First-principles data

VNbO4(010) (P21/c), slab thickness = 4.7 Å; DFT (PBEsol); magnetic moment: 0.33 μ_B/atom
L11 CoPt(11-20), slab thickness = 9.3 Å; DFT (LDA); magnetic moment: 1.08 μ_B/atom
Fe8PbSbAs2 (I4mm); DFT (PBEsol); magnetic moment: 1.42 μ_B/atom
Fe3Ni2 (Immm); DFT (PBEsol); magnetic moment: 1.75 μ_B/atom; vs experiment: Fe0.6Ni0.4 (alloy, Fm-3m): saturation moment per atom = 1.78 μB (magnetisation)